Computed values

At the r2SCAN+rVV10 level, Be5CP2 in I-4m2 shows a volume of 10.5 Å³ per atom. According to r2SCAN+rVV10, GaBi₂Te₃Cl₃ in R3̄ has an energy of formation of -0.71 eV per atom. According to r2SCAN+rVV10, half-Heusler SnRhTa has a density of 11.57 g/cm³, an energy above competing phases of -96 meV/atom and a cohesive energy of 6.40 eV/atom. At the a Pourbaix diagram (r2SCAN, with tabulated energies of ions and oxides) level, A-site-ordered perovskite Mn₄Cu₃LaO₁₂ shows a largest share of its atoms other than O and H that dissolve or leave as gas at pH 14 from 0.6 to 1.5 V of 88 %, a volume of the solids with oxygen that it turns into where it is least stable at pH 14 from 0.6 to 1.5 V, over its own of 0.4 and a largest driving force to decompose in water at pH 14 from 0.6 to 1.5 V of 0.14 eV per atom. According to PBEsol+DMFT at 600 K, paramagnetic, Mn₂BaN₂ in I4/mmm (double counting: following, kelvin: 600) has a paramagnet's gap by DMFT of 0.7 eV, a paramagnet's largest lasting local moment along one axis by DMFT of 4.3 μB and a largest instantaneous local moment along one axis by DMFT of 4.41 μB. According to r²SCAN, cubic perovskite CsCaCl3 in Pm-3m has a density of 2.93 g/cm³, an energy above competing phases of -22 meV/atom and a cohesive energy of 3.95 eV/atom. In the lab, it shows a density of 2.9 g/cm³. At the r2SCAN+rVV10 level, 1T-platinum disulfide shows a density of 7.68 g/cm³ and a cohesive energy of 4.54 eV/atom. In experiments on it, the density is 7.85 g/cm³ (hexagonal, 298 K) and the cohesive energy is 4.25 eV per atom (heats of formation). According to r²SCAN, sederholmite (nickel selenide) has a largest atomic moment of 1.13 μB, a magnetisation of 0.00 T and a lead of parallel spins over the best other order of -179 meV per magnetic atom. According to r2SCAN+rVV10, PaPo2 in P4/nmm (no spin) has a density of 11.19 g/cm³, a cohesive energy of 4.31 eV/atom and a states at Fermi level of 2.906 per eV per atom. At the r²SCAN level, RhReSi in Pnma shows a calculated band gap of 0.00 eV. At the r2SCAN+rVV10 level, LaOSe in Cmce shows a density of 6.24 g/cm³, an energy above competing phases of 25 meV/atom and a cohesive energy of 6.13 eV/atom. According to r2SCAN+U, Co2O3 in R-3c has a density of 6.49 g/cm³ and an energy above competing phases of 44 meV/atom. When Co2O3 (phase not stated) is measured, the density is 5.18 g/cm³ (given as specific gravity). At the GGA-PBE level, MgGd₂Ge₂ in P4/mbm shows a volume of 23.2 Å³ per atom. In the lab, it shows a volume of 22.77 Å³/atom (diffraction). According to HSE, ZnNd₂O₄ in Pmm2 (remark: 4f levels left out) has a calculated band gap of 3.37 eV. At the r2SCAN+U level, Ni₃Se₄O₁₀Cl₂ in C2/m shows a calculated band gap of 3.49 eV. According to r²SCAN, CoU in Pmma has a largest atomic moment of 1.12 μB, a magnetisation of 0.00 T, a size of the spin polarisation at Fermi level of 0.0 % and a lead of parallel spins over the best other order of -4.4 meV per magnetic atom.